HLE17 predicts that MoNbAs3 [C2/m] has an electronic density of states near the Fermi level (within about 0.4 eV) of 0.523 states/eV per atom.
HSE06 hybrid DFT gives a neutral Hf vacancy (site 1 of 2) in VHfTaC3 [P3m1] (48-atom cell) an electronic density of states near the Fermi level (within about 0.4 eV) of 0.199 states/eV per atom.
WC gives O3-LiTiS2 an electronic density of states near the Fermi level (within about 0.4 eV) of 0.547 states/eV per atom.
DFT (PBEsol) gives MnCo2Ge [Fm-3m] an electronic density of states near the Fermi level (within about 0.4 eV) of 0.402 states/eV per atom and a maximum local spin moment of 2.982 Bohr magnetons. Experimentally, MnCo2Ge (Fm-3m) has an ordered moment of 3.25 μB (for Mn, XMCD).
r²SCAN+rVV10 predicts that CoNi3 [I4/mmm] has an electronic density of states near the Fermi level (within about 0.4 eV) of 1.021 states/eV per atom, a degree of spin polarisation around EF of -74.56 % and a maximum local spin moment of 1.984 Bohr magnetons. Measurements on CoNi3 (Fm-3m) find an ordered moment of 1.9 μB (for Co, neutron diffraction).
MS-PBEl predicts that In substituting for Ir in L12 TaIr3 [Pm-3m] (1 in 24) has an electronic density of states near the Fermi level (within about 0.4 eV) of 0.379 states/eV per atom.
SG4 gives neutral interstitial krypton in Zr2CuAs4 [P-4m2] (28-atom cell) an electronic density of states near the Fermi level (within about 0.4 eV) of 0.302 states/eV per atom.
r²SCAN+SOC predicts that Sc4Ge2N [I4/mmm] has an electronic density of states near the Fermi level (within about 0.4 eV) of 0.650 states/eV per atom.
r²SCAN+D4 gives neutral antisite zinc on the strontium sublattice (7-fold site) in Sr3Zn3Al [P-1] (28-atom cell) an electronic density of states near the Fermi level (within about 0.4 eV) of 0.609 states/eV per atom.
r2SCAN meta-GGA gives manganese substituting for iron (8-fold site) in Ti3VFe4 [P4/mmm] (1 in 16) (remark: doubtful) an electronic density of states near the Fermi level (within about 0.4 eV) of 0.651 states/eV per atom, a degree of spin polarisation around EF of -4.51 %, a total spin moment per cell of 8.623 Bohr magnetons and a maximum local spin moment of 2.288 Bohr magnetons.
DFT-LDA gives HfZrSe3 [R-3] an electronic density of states near the Fermi level (within about 0.4 eV) of 0.498 states/eV per atom.
optB88-vdW predicts that YScIr6B [F-43m] has an electronic density of states near the Fermi level (within about 0.4 eV) of 0.498 states/eV per atom.
r2SCAN meta-GGA predicts that iron substituting for niobium in D022 NbAl3 (1 in 9) has an electronic density of states near the Fermi level (within about 0.4 eV) of 0.149 states/eV per atom, a degree of spin polarisation around EF of 17.23 %, a total spin moment per cell of 2.443 Bohr magnetons and a maximum local spin moment of 2.477 Bohr magnetons.
BEEF-vdW gives neutral antisite phosphorus on the selenium sublattice (site 1 of 2) in Y8PSe4S3 [R-3m] (32-atom cell) an electronic density of states near the Fermi level (within about 0.4 eV) of 0.400 states/eV per atom.
DFT-LDA predicts that Sc4RhPt2Pd [R-3m] has an electronic density of states near the Fermi level (within about 0.4 eV) of 0.641 states/eV per atom.
DFT (PBEsol) predicts that Bi substituting for Mo in CrMoF6 [R-3] (1 in 4) has an electronic density of states near the Fermi level (within about 0.4 eV) of 0.099 states/eV per atom, a degree of spin polarisation around EF of 97.93 %, a total spin moment per cell of 21 Bohr magnetons and a maximum local spin moment of 2.692 Bohr magnetons.
DFT (PBEsol) gives a neutral Zn vacancy (site 1 of 3) in Ca2Zn4InGa3 [P-4m2] (30-atom cell) an electronic density of states near the Fermi level (within about 0.4 eV) of 0.366 states/eV per atom.
DFT (PBEsol) gives Sn substituting for Pb in Pb2TiNbO6 [P4/mmm] (1 in 8) an electronic density of states near the Fermi level (within about 0.4 eV) of 0.267 states/eV per atom.
BLYP gives Pt13Ag3 [P-6m2] an electronic density of states near the Fermi level (within about 0.4 eV) of 1.097 states/eV per atom.
r²SCAN+rVV10 predicts that Fe6CoSi [P4/mmm] has an electronic density of states near the Fermi level (within about 0.4 eV) of 0.546 states/eV per atom, a degree of spin polarisation around EF of -37.52 % and a maximum local spin moment of 2.669 Bohr magnetons.
HSE06 hybrid DFT gives Bi substituting for Sn (site 3 of 3) in Sn5Se7 [C2/m] (6.67% Bi) an electronic density of states near the Fermi level (within about 0.4 eV) of 0.210 states/eV per atom.
HISS gives neutral antisite gallium on the cobalt sublattice in Sc3RuCo2Ga3 [P31m] (27-atom cell) (remark: doubtful: the run may have ended in a false, metastable or unconverged electronic or spin state) an electronic density of states near the Fermi level (within about 0.4 eV) of 0.415 states/eV per atom, a degree of spin polarisation around EF of -7.61 %, a total spin moment per cell of 5.15 Bohr magnetons and a maximum local spin moment of 1.913 Bohr magnetons.
optB88-vdW predicts that a neutral vacant nickel site in Ti2Ir9Ni [P4/mmm] (48-atom cell) has an electronic density of states near the Fermi level (within about 0.4 eV) of 0.929 states/eV per atom.
r2SCAN meta-GGA gives ZrTi3Ge3Si5 [P2] an electronic density of states near the Fermi level (within about 0.4 eV) of 0.350 states/eV per atom.